Computed values

hexagonal MoP by PBEsol => mean density of states in a window of roughly ±0.2 eV centred on EF 0.388 states/eV per atom, mean carrier speed at the Fermi energy 6.253 10⁵ m/s
tetragonal KSnTe2 (space group I4/mcm) by r2SCAN => formation energy -0.66 eV/atom
hexagonal LuSeH (space group P-6m2) by WC => average volume per atom 15.0 Å³ per atom
Mg7Sn (space group Fm-3m), +3% biaxial strain in the (001) plane, other dimensions held by SCAN => mean density of states in a window of roughly ±0.2 eV centred on EF 0.387 states/eV per atom
L12 ZrAl3 (space group Pm-3m) by PBEsol => average volume per atom 16.9 Å³ per atom; vs experiment: ZrAl3 (I4/mmm): volume = 17.34 Å³/atom (diffraction)
tetragonal Mn2Ag3 (space group I4/mmm) by MACE-MPA-0 (machine-learned potential) (remark: not the ground state) => formation energy 0.22 eV/atom
MgCdZnSe2S (space group P1), P1 order with 56% unlike pairs by PBE0-1/3 (remark: doubtful: it includes the strain energy of another functional's geometry) => ΔE vs. C2 order 0.102 meV atom⁻¹
cubic TiGa12 (space group Im-3) by LDA => mean density of states in a window of roughly ±0.4 eV centred on EF 0.478 states/eV per atom
Pt3SSe2Te3 (space group P3m1) by BEEF-vdW => mean density of states in a window of roughly ±0.2 eV centred on EF 0.316 states/eV per atom
cubic Ca6Cr2O (space group Fm-3m) by HSE06 (remark: not the ground state) => magnetization M 1.09 μ_B/atom
PbTe (space group P63/mmc), +2% uniaxial strain along [0001] by HSE06 => calculated smallest valence-to-conduction band gap at the same k-point 0.629 eV, median energy of optical excitations 2.953 eV, energy relative to the unstrained structure 2.239 meV atom⁻¹, longitudinal stress in uniaxial tension (+) or compression (−) 1.043 GPa; vs experiment: unstrained PbTe (rocksalt, Fm-3m): smallest direct gap = 0.32 eV (300 K, direct)
monoclinic Hf2Nb3Te4 (space group Cm), strained +1.2% in shear between [001] and [010] by PBEsol => mean density of states in a window of roughly ±0.2 eV centred on EF 0.444 states/eV per atom, energy relative to the unstrained structure 0.608 meV atom⁻¹, shear stress τ 0.730 GPa
Mn4AlC2As (space group P-6m2), no spin by HSE03 => mean density of states in a window of roughly ±0.2 eV centred on EF 0.560 states/eV per atom, ΔE vs. FM start 1400 meV per Mn atom
Ca2Ag8BiSb (space group P-4m2), +4.5% shear strain between [100] and [001] by HSE06 => calculated band gap 0.00 eV
InGa2AlAs4 (space group P-42m) by HSE06 => density 5.005 g cm⁻³, average nearest-neighbour interatomic distance 2.485 Å, unit-cell edge length a 5.772 Å, length of lattice vector c 5.785 Å, mean bond length between the As site and its 4 nearest neighbours 2.503 Å
Mg3Y3Au2Cu (space group P-62m) by PBEsol => mean density of states in a window of roughly ±0.2 eV centred on EF 0.778 states/eV per atom
reidite (ZrSiO4) (space group I41/a), at 8 GPa by HSE06 => calculated smallest valence-to-conduction band gap at the same k-point 6.264 eV, median energy of optical excitations 11.97 eV
TiZrNiSi3 (space group Amm2) by MACE-MPA-0 (machine-learned potential) => frequency of the lowest Γ-point optical mode (negative values denote imaginary frequencies) 87.54 cm⁻¹
Ag2MgSiO4 (space group I-4) by TASK (remark: doubtful) => mh* (harmonic average over directions) 2.436 m_0
Bi3SbS3 (space group P21/m), +2% biaxial strain in the (100) plane by r2SCAN => calculated smallest valence-to-conduction band gap at the same k-point 0.778 eV
monoclinic CaBiSe2Br (space group C2/m) by PBEsol => me* 0.27 m_0
GaAlPSb (space group P-4m2) by PET-OMAD-S (machine-learned potential) (remark: without LO-TO splitting) => top zone-centre optical mode 388 cm⁻¹
AlGaSSe2 (space group Cc) by HSE06 => unit-cell edge length a 6.792 Å, lattice parameter b 11.41 Å, length of lattice vector c 6.793 Å, density 3.882 g cm⁻³, average nearest-neighbour interatomic distance 2.287 Å, cell angle beta (conventional cell) 111.3 °
monoclinic Pb5S2Se2Te (space group C2/m), -1.5% uniaxial strain parallel to [010] by PBEsol => energy relative to the unstrained structure 2.848 meV atom⁻¹, longitudinal stress in uniaxial tension (+) or compression (−) -2.167 GPa
triclinic C2H7N3S2 (space group P-1) by rVV10 => average volume per atom 9.8 Å³ per atom
Rb2KNbO4 (space group I-42m) by PBEsol => mh* (harmonic average over directions) 2.956 m_0, G_VRH 9.07 GPa, polycrystalline Young's modulus (Hill) 24.88 GPa, elastic stiffness c11 39.69 GPa, elastic stiffness c12 24.99 GPa
trigonal BaY2Se3 (space group P-3m1), P-3m1-ordered by TM (remark: doubtful: it includes the strain energy of another functional's geometry) => formation energy -1.94 eV/atom
orthorhombic Hg4MgSe4Te (space group Imm2) by optPBE-vdW => average volume per atom 31.7 Å³ per atom
C4F6 (space group R-3m) by HSE06+D3 => calculated band gap 7.71 eV
trigonal B5AlP5As (space group P3m1), +3% uniaxial strain parallel to [11-20] by PBEsol => mean density of states in a window of roughly ±0.4 eV centred on EF 0.081 states/eV per atom, energy relative to the unstrained structure 8.062 meV atom⁻¹, longitudinal stress in uniaxial tension (+) or compression (−) 7.028 GPa
orthorhombic CaMgS2 (space group Pmmn) by MACE-MPA-0 (machine-learned potential) => average volume per atom 21.8 Å³ per atom
rhombohedral Na2CdSnCl6 (space group R3) by WC => average volume per atom 25.7 Å³ per atom